Calculated properties

cubic CdSe (space group F-43m), (110) slab, d_slab = 8.7 Å
functional: HSE06@PBE
calculated band gap: 2.1 eV
observed: bulk CdSe (zincblende, F-43m): band gap 1.7 eV (300 K)

trigonal Mg2Zn2S3Se (space group P3m1), (11-20) slab, d_slab = 9.9 Å
functional: SevenNet-l3i5 (machine-learned potential)
E_surf: 0.5 J/m2

MgGeO3 (space group Cm)
functional: MACE-MPA-0 (machine-learned potential)
formation energy: -2.1 eV atom⁻¹
observed: MgGeO3 (phase not stated): formation enthalpy -1208.3 kJ/mol (298 K)

MnSe2, (001) film, about 9 Å thick
functional: r²SCAN
remark: not the ground state
work function φ: 4.8 eV

orthorhombic SnSe (space group Pnma), nanosheet, N = 2 layers
functional: r2SCAN+rVV10
calculated Eg^dir: 1.226 eV
observed: bulk SnSe (orthorhombic layered Pmcn, Pnma): smallest direct gap 1.05 eV (300 K, polarised white-light reflection/transmission)

ScInN2 (space group P3m1)
functional: GGA-PBEsol
remark: doubtful
direction-averaged hole mass mh (harmonic mean): 0.583 m_e

AlFe (space group Pm-3m), (110) surface, 8.0 Å film
functional: GGA-PBEsol
work function φ: 4.6 eV

MgZnO2 (space group Ima2)
functional: GGA-PBEsol
a-axis length: 6.445 Å
b lattice parameter: 6.427 Å
c lattice constant: 9.158 Å